Formula  Symmetry  Case  Method  Result  measured
monoclinic Hf₅YN₄  C2/m, No. 12  -  DFT (r2SCAN)  formation energy per atom -1.50 eV per atom  -
tetragonal Hg₂OS  I4̄2d, No. 122  -  DFT (r2SCAN)  mass density 8.71 g cm⁻³; energy above the convex hull of competing phases 347 meV/atom; E_coh per atom 1.88 eV per atom; electronic DOS g(EF) 0.02 per eV per atom  -
orthorhombic AlMoHf  Imma, No. 74  (013) facet  DFT (r2SCAN)  electron work function 3.88 eV  -
orthorhombic HfSc₂O₅  Pnma, No. 62  -  the study of doping limits (r2SCAN, against HSE06's band edges)  n-type pinning energy below the CBM 1.23 eV; lowest Fermi level attainable by p-type doping, referenced to the VBM 2.28 eV  -
rhombohedral barium hypomanganate  R3̄m, No. 166  -  hybrid DFT (HSE06)  formation energy per atom -2.21 eV per atom  -
orthorhombic TcSrO₃  -  -  DFT (r2SCAN)  mass density 6.27 g cm⁻³; energy above the convex hull of competing phases -61 meV/atom; E_coh per atom 5.74 eV per atom  -
HgBeSe2  I-42d  neutral Se vacancy  r2SCAN+rVV10  net magnetic moment of the vacancy supercell relative to the pristine supercell 0.00 μB  -
triclinic Mo₃CoSb₄O₄F₃₆  P1, No. 1  -  r2SCAN+rVV10  computed bandgap energy 1.04 eV  -
Zr16AlSi7  I422  -  DFT (r2SCAN)  computed bandgap energy 0.00 eV  -
tetragonal niobium monophosphide  I4₁md, No. 109  -  DFT (r2SCAN)  mass density 6.44 g cm⁻³; energy above the convex hull of competing phases -166 meV/atom; E_coh per atom 6.02 eV per atom; electronic DOS g(EF) 0.05 per eV per atom  density = 6.5 g/cm³ (tetragonal, 298 K)
CsTeF5  Pnma  (001) surface  r2SCAN+rVV10  surface energy σ 0.20 J/m2  -
tetragonal Mg₃₁CuO₃₂  P4/mmm, No. 123  -  r2SCAN0  computed bandgap energy 4.96 eV  -
Hf2PdAl3  P63/mmc  (21-30) surface  DFT (r2SCAN)  electron work function 4.13 eV  -
diamond cubic Si  Fd-3m  Al on Si's site  r2SCAN, against HSE06's band edges  acceptor CTL w.r.t. VBM 0.14 eV; ionization energy of the deepest defect level, measured from the nearer band edge 0.14 eV  -
pyrite-type GeN2  Pa-3  -  hybrid DFT (HSE06)  computed bandgap energy 3.93 eV  -
orthorhombic Ag₂GeS₃  Cmc2₁, No. 36  -  DD-RSH-CAM with spin-orbit coupling  computed bandgap energy 2.04 eV  band gap = 1.98 eV (optical absorption edge)